Within MACE-MPA-0 (machine-learned potential), NiAs-type NbS in P63/mmc (+3% biaxial strain in the (10-10) plane, other dimensions held) is found to have a total energy per atom referenced to zero strain of 42.87 meV per atom and a ⟨σ∥⟩ (tension positive) of 12.77 GPa. Within PET-MAD-S 1.6+D3(BJ) (machine-learned potential), LaHBrI in R3m is found to have a V/N of 27.7 A^3/atom. ordered ZrS1.5Se0.5 in Pm was studied in r²SCAN+rVV10, where its lowest ω_opt(Γ) (< 0 if imaginary) equals 69.18 cm^-1. Within LDA, HfTiMnIr in P4mm is found to have a formation energy from the elements of -0.66 eV atom⁻¹. Within PBEsol, Nb3Co4Cu in I4/mmm is found to have a density of states within about 0.2 eV of the Fermi energy of 0.799 states/eV per atom, a VRH shear modulus G of 81.89 GPa, a Young's modulus E in the Hill approximation of 219.5 GPa, a C11 of 291.3 GPa, a C12 of 189.6 GPa and a C13 of 196.7 GPa. Within PBEsol, CaMnTe2O8 in C2/m is found to have a formation energy from the elements of -1.41 eV atom⁻¹. Sr2ZnO2Cl2 in C2/m was studied in r²SCAN, where its average electron effective mass equals 0.44 mₑ. zinc pyroarsenate (Zn2As2O7) in C2/m (under an applied pressure of 15 GPa) was studied in LDA+U, where its V/N equals 10.2 A^3/atom. Measurements on Zn2As2O7 (C2/c) at ambient pressure find a volume of 12.13 Å³/atom (240 K, diffraction). Within DD-RSH-CAM, wolframite-type gallium tantalate in P2/c (ε_[100] = +1%, uniaxial) is found to have a calculated energy band gap of 6.42 eV. Experimentally, unstrained GaTaO4 (P2/c) has a band gap of 4.61 eV (powder, diffuse reflectance). Within PBEsol, Pb2BiNbO6 in C2/m is found to have an isotropic aggregate VS of 1.936 km s⁻¹ and a Debye temperature (elastic) of 264.6 K. SnPbTi2O6 in I4mm was studied in HSE06, where its mh* (harmonic average over directions) equals 0.682 mₑ and its energy of mixing ΔE_mix (reference states: PbTiO3 and SnTiO3, both in space group P4mm) equals -3.832 meV per atom. Within RS-DDH, Ga3PAs2 in P3m1 (ε_[0001] = +0.5%, uniaxial) is found to have a calculated energy band gap of 1.34 eV. Within PET-OMAD-S (machine-learned potential), ordered In0.75Al0.25P in I-42m (biaxially strained by -2.4% in the (100) plane) is found to have a total energy per atom referenced to zero strain of 8.041 meV per atom and a ⟨σ∥⟩ (tension positive) of -2.277 GPa. Within PET-OMAD-S (machine-learned potential), GaAlP2 in P-4m2 (+0.5% biaxial strain in the (001) plane) is found to have a total energy per atom referenced to zero strain of 0.371 meV per atom and a ⟨σ∥⟩ (tension positive) of 0.585 GPa. Y2O2BrI in P4mm (+6.75% shear strain between [110] and [001]) was studied in rVV10, where its total energy per atom referenced to zero strain equals 4.493 meV per atom and its stress in shear equals 0.975 GPa. Within EAM (force field), Fe3MoAl2 in P3m1 is found to have a V/N of 13.5 A^3/atom. Within r²SCAN, Ba2ZnH6 in P-3m1 is found to have a V/N of 13.4 A^3/atom. Within AM05, Ni5Ag3 in Cmmm is found to have a density of states within about 0.2 eV of the Fermi energy of 1.418 states/eV per atom, a DOS spin polarization near EF of -68.53 % and a max. atomic spin moment ms of 0.503 μB. ZrCu2Ga in Fm-3m ([111] axis strained by -2.25%, remaining dimensions unchanged) was studied in SCAN+rVV10, where its density of states within about 0.2 eV of the Fermi energy equals 0.267 states/eV per atom, its mean magnitude of the group velocity on the Fermi surface equals 8.195 10⁵ m/s, its total energy per atom referenced to zero strain equals 5.225 meV per atom and its uniaxial stress (tension positive) equals -5.765 GPa. SrLaAg2As2 in P-3m1 was studied in optPBE-vdW, where its V/N equals 25.1 A^3/atom. ordered In0.2Ga0.2Al0.6As in Imm2 was studied in r²SCAN+rVV10, where its V/N equals 23.7 A^3/atom. Sc3ZnAl2 in P4/mmm was studied in MACE-MPA-0 (machine-learned potential), where its V/N equals 19.2 A^3/atom. Co3Ag2Ru3 in P3m1 was studied in HSE06 (remark: not the ground state), where its density of states within about 0.2 eV of the Fermi energy equals 0.450 states/eV per atom, its DOS spin polarization near EF equals -26.54 % and its max. atomic spin moment ms equals 2.349 μB. Within LDA, scheelite-type scandium vanadate is found to have a V/N of 9.9 A^3/atom. When ScVO4 (I41/amd) is measured, the volume is 11.79 Å³/atom (296 K, diffraction).